First-principles data

Calculations on Zn2SSe in P3m1 (+4.5% biaxial strain in the (0001) plane, other dimensions held) with DFT-LDA yield a calculated Eg of 1.13 eV.

With r²SCAN+D3(BJ), we obtain for GeC in P63/mmc a calculated Eg of 0.00 eV.

With DFT (PBE), we obtain for AlIn3O6 in R3 a calculated Eg of 1.56 eV.

With HSE06 hybrid DFT, we obtain for In3GaAs4 in R3m (+1.6% biaxial strain in the (0001) plane) a calculated Eg of 0.25 eV. Experiment gives unstrained In0.75Ga0.25As (alloy, F-43m) a band gap of 0.57 eV (12 K, band-to-band photoluminescence peak).

Calculations on ordered Mg0.5Zn0.5O in P4/nmm with HSE06@PBE yield a calculated Eg of 3.62 eV. Measurements on Mg0.5Zn0.5O (alloy) find a band gap of 4.5 eV (film).

With DFT (PBE), we obtain for ordered Sc0.5Al0.5N in P4/mmm (P = 6 GPa) a calculated Eg of 0.67 eV.

Calculations on hcp Al with AM05 yield a calculated Eg of 0.00 eV. Experimentally, Al (phase not stated) has a band gap of 0 eV (a metal, no gap).

Calculations on YScAl2N4 in Pmm2 with GW (G0W0 from PBE) yield a calculated Eg of 1.77 eV.